Computed values

Hf₅Ga₃ (P6₃/mcm, hexagonal), +1.6% biaxial strain in the (0001) plane | optB86b-vdW | volume 19.7 Å^3/atom [experiment: unstrained Hf5Ga3 (P63/mcm): volume = 19.48 Å³/atom (diffraction)]
Ti₂Si₅C₇ (R3m, rhombohedral), -2.25% biaxial strain in the (0001) plane | PBEsol | CBM effective mass 0.57 m_0